DFT-PBEsol run on MnSb [P63/mmc] finished: magnetic moment = 1.51 μB/atom [lab value: saturation moment per atom = 1.75 μB]
rVV10 run on WMoPt2 [Pmm2], substitutional Au on the Pt site (AuPt) (site 1 of 2), 12.5% Au finished: density of states within about 0.4 eV of the Fermi level = 0.657 states/eV per atom